DFT results

1. NH6AsO4 in I-42d: HSE06 theoretical least direct gap 6.18 eV, theoretical band gap with spin-orbit coupling 6.18 eV
2. KRuIO6 in P312: HSE06 theoretical least direct gap 1.95 eV
3. SrCaCuF6 in P-31c: HSE06 theoretical least direct gap 4.47 eV
4. Ba2AmWO6 in C2/m: HSE06 theoretical least direct gap 0.96 eV
5. MnMg2N2 in C2/m: HSE06 theoretical least direct gap 1.21 eV
6. VNp2Rb3S6 in C2/m: HSE06 theoretical least direct gap 1.22 eV
7. C20H24Cl6Sn2 in P-1: r2SCAN+rVV10 theoretical least direct gap 2.42 eV, theoretical band gap with spin-orbit coupling 2.43 eV
8. ordered Cd0.2Zn0.8Se in P3m1: HSE06 theoretical least direct gap 1.84 eV, theoretical band gap with spin-orbit coupling 1.70 eV, theoretical least direct gap with spin-orbit coupling 1.70 eV [measured: Cd0.2Zn0.8Se (alloy, zincblende, F-43m): band gap = 2.37 eV (film, 300 K, spectroscopic ellipsometry)]